1. rhombohedral ordered GaP0.6As0.4 (R3m), -0.75% (0001) biaxial strain: PET-MAD-S 1.6 (machine-learned potential) strain energy Es 1.310 meV/atom, average in-plane stress (σxx + σyy)/2 (tensile > 0) -1.315 GPa
2. GeSc4Te7 (P-3m1): optB88-vdW mean atomic volume 29.9 Å³/atom
3. orthorhombic VWNb2O8 (Cmm2): HSEsol (remark: not the ground state) net spin moment 0.24 μB/atom
4. TaMoS3Se (P3m1): DFT-LDA (remark: doubtful: it includes the strain energy of another functional's geometry) E_f -1.03 eV per atom
5. cubic AuO2 (Fd-3m): rVV10 (remark: without LO-TO splitting) highest phonon wavenumber at q = 0 (without LO–TO splitting) 447 cm-1
6. orthorhombic ordered WS1.5Se0.5 (Pmm2): GFN1-xTB (tight binding) mean atomic volume 17.5 Å³/atom
7. MoS2, 2D form, uniaxial strain εxx = -1.5%, x ∥ shortest lattice vector: DFT (PBEsol) (remark: without LO-TO splitting) highest phonon wavenumber at q = 0 (without LO–TO splitting) 477 cm-1
8. tetragonal SnZnO2 (P4mm): rev-vdW-DF2 mean atomic volume 16.2 Å³/atom
9. rhombohedral LuLaB6C6 (R3m): DFT (PBEsol) E_f -0.06 eV per atom
10. SnGeS2 (P4/mmm): r2SCAN meta-GGA mean atomic volume 22.2 Å³/atom
11. hexagonal Cr3V2CP3 (P6_3/mcm): DFT (PBE) maximum local spin moment 0.000 μB
12. cubic GaMn3N (Pm-3m), +1.5% (001) biaxial strain: DFT (PBE) crystal density 7.519 g/cm^3, average nearest-neighbour interatomic distance 2.050 Å, min. Mn–1NN distance 1.872 Å, maximum first-shell bond length around manganese 1.915 Å, strain perpendicular to the (001) plane -0.769 %
13. trigonal Ga2Sn2S5 (P-3m1), in the unit cell of Ge2Ga2S5: rev-vdW-DF2 average nearest-neighbour interatomic distance 2.567 Å, average distance from the Sn site to its 6 nearest neighbors 2.770 Å
14. Ga2Al5As7 (C2), C2 order with 43% unlike pairs: GFN1-xTB (tight binding) mean atomic volume 22.3 Å³/atom
15. monoclinic Ta2LuYO8 (C2), uniaxially strained by +3% along [010]: PBE0@PBE computed smallest direct gap 6.914 eV
16. antifluorite Be2Si, -1% (001) biaxial strain: DFT-LDA mean atomic volume 11.7 Å³/atom
17. Pb2ZrSnO6 (Pmm2), +0.75% uniaxial strain along [100]: r2SCAN meta-GGA maximum first-shell bond length around zirconium 2.157 Å, average strain perpendicular to the loading direction -0.192 %
18. NbWAsP3 (Cm): DFT (PBEsol) mean atomic volume 15.5 Å³/atom
19. GaN, 2D form: DFT (PBE) E_vac − E_CBM 3.13 eV
20. wurtzite CdS (P6_3mc), (0001) in-plane biaxial strain of +1.5%, no out-of-plane cell relaxation: DFT (PBE) average nearest-neighbour interatomic distance 2.597 Å, min. S–1NN distance 2.597 Å, maximum first-shell bond length around sulfur 2.597 Å
21. Al3As2Sb (P3m1): PET-MAD-S 1.6 (machine-learned potential) VRH shear modulus G 34.75 GPa, isotropic Young's modulus in the Voigt–Reuss–Hill (VRH) scheme 87.63 GPa, elastic stiffness coefficient c11 111.1 GPa, elastic stiffness coefficient c12 37.94 GPa, elastic stiffness coefficient c13 31.42 GPa, elastic stiffness coefficient c33 126.5 GPa
22. monoclinic Ru5Nb3TaTi (Pm): SevenNet-l3i5 (machine-learned potential) E_f -0.35 eV per atom
23. TlSe-type In0.5Ga0.5Se (I4/mcm), -1.5% (100) biaxial strain: r2SCAN meta-GGA length of lattice vector c 6.236 Å, crystal density 5.552 g/cm^3, average nearest-neighbour interatomic distance 2.599 Å, min. Se–1NN distance 2.426 Å, maximum first-shell bond length around selenium 2.426 Å, strain perpendicular to the (100) plane 1.201 %; vs experimental value: unstrained In0.5Ga0.5Se (I4/mcm): a = 8.051, c = 6.317 Å (X-ray diffraction)
24. ZrSnS3Se (P3m1): vdW-DF-cx (remark: doubtful: it includes the strain energy of another functional's geometry) E_f -1.03 eV per atom
25. orthorhombic W3GeSi5 (Fmm2), external pressure of 7.5 GPa: DFT (PBE) (remark: doubtful) DOS within ~0.2 eV of EF 0.095 states/eV per atom
26. rhombohedral SnZn2GeO6 (R3), external pressure of 8 GPa: DFT (PBE) mean atomic volume 10.5 Å³/atom
27. Ga3AlO6 (R3): DFT-LDA (remark: doubtful: it includes the strain energy of another functional's geometry) E_f -2.47 eV per atom
28. MnSe2O6 (P21/c): DFT (PBE) mean atomic volume 14.6 Å³/atom
29. rhombohedral AlInPSb (R3m), external pressure of 3 GPa: DFT (PBEsol) (remark: doubtful: the gap is so narrow that the bands may be inverted) hole effective mass (harmonic mean over directions) 0.145 mₑ
30. ordered GaTe0.5Se0.5, 2D form, εyy = +2%, other strain components zero, y in-plane and ⊥ shortest lattice vector: DFT-LDA (remark: doubtful) ionization potential (IP) 5.79 eV
31. HfZrCl8 (P2): DFT-LDA mean atomic volume 24.3 Å³/atom
32. monoclinic SnZrO4 (C2), +1.5% (001) biaxial strain: LAK (remark: doubtful) hole effective mass (harmonic mean over directions) 3.432 mₑ